First-principles data

Q: What does optB88-vdW give for In2Ge2O5 (No. 164)?
A: The calculated lowest direct band-gap energy E_dir is 0.446 eV.

Task: estimate the HSE06@PBE result for ZrC (P63mc).
Answer: calculated lowest direct band-gap energy E_dir 1.317 eV

Q: What does HSE give for trigonal Se (No. 152)?
A: The calculated lowest direct band-gap energy E_dir is 1.918 eV.
Measurements on it find a smallest direct gap of 1.95 eV (at an unstated temperature).

Task: estimate the r²SCAN result for YSc2InN4 (No. 139).
Answer: calculated lowest direct band-gap energy E_dir 1.080 eV

Task: estimate the GGA-PBEsol result for ordered GaP0.75Sb0.25 (No. 38) (remark: doubtful: the gap is so narrow that the bands may be crossed or inverted).
Answer: calculated lowest direct band-gap energy E_dir 0.083 eV

Task: estimate the GGA-PBEsol result for KNbO3 (No. 221) (-1.2% strain applied along the [111] axis).
Answer: calculated lowest direct band-gap energy E_dir 2.112 eV

Task: estimate the optB86b-vdW result for ilmenite-type NaNbO3 (+1% strain applied along the [11-20] axis).
Answer: calculated lowest direct band-gap energy E_dir 4.011 eV
When unstrained NaNbO3 (Pbcm) is measured, the smallest direct gap is 4.45 eV (295 K, spectroscopic ellipsometry).

Q: What does HSE03 give for a sheet of Ga3As2N (on the lattice of Ga3P2N)?
A: The calculated lowest direct band-gap energy E_dir is 1.718 eV.

Q: What does HSE06@PBE give for ordered MgGe0.5Si0.5O3 (No. 9) (-2.4% (010) biaxial strain)?
A: The calculated lowest direct band-gap energy E_dir is 5.433 eV.

Q: What does HSE03 give for Sc2GaN3 (No. 156) (ordered, space group P3m1, 17% unlike pairs)?
A: The calculated lowest direct band-gap energy E_dir is 3.399 eV.

Task: estimate the LDA result for MgZn2O3 (P3m1) (+1.5% biaxial strain in the (10-10) plane, other dimensions held).
Answer: calculated lowest direct band-gap energy E_dir 1.257 eV
Experimentally, MgZn2O3 (alloy, P63mc) has a band gap of 3.99 eV (film, optical transmission).

Q: What does GGA-PBEsol give for ordered Sn0.3Si0.7 (No. 160) (remark: doubtful: the gap is so narrow that the bands may be crossed or inverted)?
A: The calculated lowest direct band-gap energy E_dir is 0.062 eV.

Q: What does vdW-DF give for Sc5GaN6 (C2/m) (on the lattice of Sc5InN6)?
A: The calculated lowest direct band-gap energy E_dir is 0.643 eV.

Task: estimate the HSE result for CsRbCl2 (P4/mmm).
Answer: calculated lowest direct band-gap energy E_dir 6.158 eV

Task: estimate the HSE06@PBE result for RbKPtI6 (F-43m) (+0.75% uniaxial strain along [111]).
Answer: calculated lowest direct band-gap energy E_dir 0.987 eV

Task: estimate the r²SCAN result for B1 LiCl (+1% (001) biaxial strain).
Answer: calculated lowest direct band-gap energy E_dir 7.199 eV
When unstrained LiCl (Fm-3m) is measured, the band gap is 9.4 eV.

Q: What does LDA give for ordered Sr0.5Ca0.5ZrO3 (No. 44)?
A: The calculated lowest direct band-gap energy E_dir is 3.687 eV.

Task: estimate the SCAN result for a sheet of As2S3 (-1% uniaxial strain in its plane, at right angles to a shortest lattice vector).
Answer: calculated lowest direct band-gap energy E_dir 2.492 eV

Q: What does GGA-PBEsol give for PbTi2SnO6 (No. 99) (-0.75% (110) biaxial strain)?
A: The calculated lowest direct band-gap energy E_dir is 2.054 eV.

Q: What does r²SCAN give for ordered Ge0.375Si0.625 (No. 35) (uniaxial [010] strain of +1.6%, laterally clamped)?
A: The calculated lowest direct band-gap energy E_dir is 0.596 eV.

Q: What does WC give for GeSc2SeTe3 (No. 44) (remark: doubtful: the gap is so narrow that the bands may be crossed or inverted)?
A: The calculated lowest direct band-gap energy E_dir is 0.174 eV.

Q: What does r²SCAN give for ZnTe (F-43m)?
A: The calculated lowest direct band-gap energy E_dir is 1.792 eV.
When it is measured, the band gap is 2.25 eV (sphalerite, at Γ).

Task: estimate the HSE06@PBE result for ordered Ga0.75Al0.25P0.5As0.5 (No. 25) (uniaxial [001] strain of +2%, laterally clamped).
Answer: calculated lowest direct band-gap energy E_dir 1.694 eV

Q: What does HSE06@PBE give for ordered Ge0.25Si0.75O2 (No. 5) (-1.6% strain applied along the [100] axis)?
A: The calculated lowest direct band-gap energy E_dir is 6.563 eV.

Task: estimate the LDA result for ordered GaP0.25As0.75 (No. 121).
Answer: calculated lowest direct band-gap energy E_dir 0.770 eV
Experimentally, GaP0.25As0.75 (alloy, F-43m) has a band gap of 1.72 eV (film, photoluminescence).

Task: estimate the GGA-PBEsol result for ordered Hf0.5Zr0.5O2 (No. 7).
Answer: calculated lowest direct band-gap energy E_dir 3.807 eV

Q: What does GGA-PBEsol give for orthorhombic CaTiO3 (uniaxial [001] strain of +1%, laterally clamped)?
A: The calculated lowest direct band-gap energy E_dir is 2.419 eV.
In experiments on unstrained CaTiO3 (orthorhombic perovskite, Pnma), the smallest direct gap is 3.5 eV (Gamma-Gamma, approximate).

Q: What does GW (G0W0@PBE) give for diamond (C) (+1% (001) biaxial strain)?
A: The calculated lowest direct band-gap energy E_dir is 7.103 eV.
In experiments on unstrained C (diamond, Fd-3m), the smallest direct gap is 7.02 eV (single crystal, 295 K, type IIb, optical).

Q: What does GGA-PBE give for MoCrS4 (No. 187)?
A: The calculated lowest direct band-gap energy E_dir is 0.636 eV.

Task: estimate the GGA-PBEsol result for delafossite ScCuO2 (No. 166) (-1.2% strain applied along the [0001] axis).
Answer: calculated lowest direct band-gap energy E_dir 2.229 eV
In the lab, unstrained ScCuO2 (3-layer polytype, R-3m) shows an optical gap of 3.88 eV (powder, UV-vis absorption spectra).

Q: What does PBE+D3 give for ordered Ge0.5Si0.5O2 (No. 4) (-1.2% (100) biaxial strain)?
A: The calculated lowest direct band-gap energy E_dir is 4.029 eV.

Task: estimate the HSE06@PBE result for a 2D form of ordered InSe0.5S0.5.
Answer: calculated lowest direct band-gap energy E_dir 2.661 eV